* trigonal Al3As2Bi (space group P3m1): HSE06 hybrid DFT computed energy gap 0.61 eV
* trigonal Hf2MoSiC4 (space group P3m1), +2.25% uniaxial deformation along [1-100], cell otherwise fixed: r2SCAN-L density of electronic states g(E) within roughly 0.2 eV on either side of the Fermi level 0.309 states/eV per atom, strain energy 5.415 meV atom⁻¹, tension-positive uniaxial stress 5.752 GPa
* orthorhombic Y2Ir2In (space group Immm), +1.5% equibiaxial strain in (100): HSE06 hybrid DFT cell volume per atom 21.7 Å³ per atom
* tetragonal Sc2TiInO (space group P4/mmm): HSE06 hybrid DFT (remark: without LO-TO splitting) top zone-centre optical mode 536 cm^-1
* trigonal Ga5Al3N7P (space group P3m1): DFT-LDA computed energy gap 0.00 eV
* Ba2LaTaO6 (space group R-3): r2SCAN meta-GGA formation energy -3.38 eV/atom
* Zr2PdAl2 (space group P4/mbm): r2SCAN meta-GGA mass density 6.171 g/cm^3, average nearest-neighbor distance 2.626 angstrom, length of lattice vector a 6.492 angstrom, unit cell dimension c 4.378 angstrom, mean distance d_avg of the 4 nearest atoms from the Pd site 2.506 angstrom
* CrCu2Pd (space group P4/mmm): r2SCAN meta-GGA (remark: without LO-TO splitting) top zone-centre optical mode 249 cm^-1
* monoclinic tricalcium tungstate (space group C2/m): HSE06 hybrid DFT formation energy -2.81 eV/atom [experiment: Ca3WO6 (P21/c): formation enthalpy -2930 kJ/mol (298 K, thermochemical tables)]
* La2AlInO6 (space group R-3): SCAN+rVV10 (remark: doubtful: the cell and its end members may not have kept one structure) enthalpy of mixing ΔH_mix from the R-3c end members LaAlO3 and LaInO3 24.77 meV atom⁻¹
* WN (space group Pm-3m), +1% biaxial strain in the (001) plane: DFT (PBEsol) ρ(300 K) 18.4 μΩ·cm
* tetragonal SrAu2Si2 (space group I4/mmm): WC density of electronic states g(E) within roughly 0.2 eV on either side of the Fermi level 0.310 states/eV per atom
* rhombohedral ScAgSe2 (space group R3m), under uniaxial strain of +1.5% in the [0001] direction: r2SCAN meta-GGA length of lattice vector a 3.904 angstrom, unit cell dimension c 21.72 angstrom, mass density 5.400 g/cm^3, average nearest-neighbor distance 2.642 angstrom, minimum distance from Sc to its nearest neighbors 2.678 angstrom, longest center-to-vertex distance in the Sc coordination polyhedron 3.232 angstrom [experiment: unstrained ScAgSe2 (orthorhombic, AgErSe2 type, P212121): density 5.33 g/cm³ (X-ray density)]
* MgAg2Zn3 (space group P6/mmm): HSE06 hybrid DFT density of electronic states g(E) within roughly 0.2 eV on either side of the Fermi level 0.248 states/eV per atom
* trigonal Cd3SSe2 (space group P31m): r2SCAN0 computed energy gap 2.62 eV
* monoclinic germanium monosulfide (space group P21/m): r2SCAN+D3(BJ) cell volume per atom 24.0 Å³ per atom [experiment: GeS (Pnma): volume 20.48 Å³/atom (diffraction)]
* monoclinic titanium triselenide (space group P21/m): GFN1-xTB (tight binding) (remark: doubtful) cell volume per atom 18.7 Å³ per atom
* orthorhombic cesium strontium bromide (space group Pnma): DFT (PBEsol) (remark: without LO-TO splitting) top zone-centre optical mode 178 cm^-1
* orthorhombic lead(II) oxide (space group Pnma), -3% equibiaxial strain in (100): r2SCAN+rVV10 (remark: doubtful) average in-plane stress (tensile positive) -2.654 GPa
* rhombohedral B2PSb (space group R3m): PET-OMAD-S (machine-learned potential) bulk modulus B 129 GPa
* cubic Sc7In (space group Fm-3m): r2SCAN meta-GGA mass density 3.670 g/cm^3, average nearest-neighbor distance 3.251 angstrom, length of lattice vector a 9.195 angstrom, mean distance d_avg of the 12 nearest atoms from the Sc site 3.251 angstrom
* monoclinic Ga3AlSbAs3 (space group Pm): DFT (PBEsol) bulk modulus B 65 GPa
* orthorhombic Ba3Ti2O7 (space group Fmm2), pressure: 7.5 GPa: DFT (PBEsol) length of lattice vector a 5.540 angstrom, b 20.76 angstrom, unit cell dimension c 5.540 angstrom, mass density 6.459 g/cm^3, average nearest-neighbor distance 2.130 angstrom, minimum distance from Ba to its nearest neighbors 2.628 angstrom
* orthorhombic ScGa2AlN4 (space group Cmmm), +2% equibiaxial strain in (010): r2SCAN meta-GGA computed energy gap 0.85 eV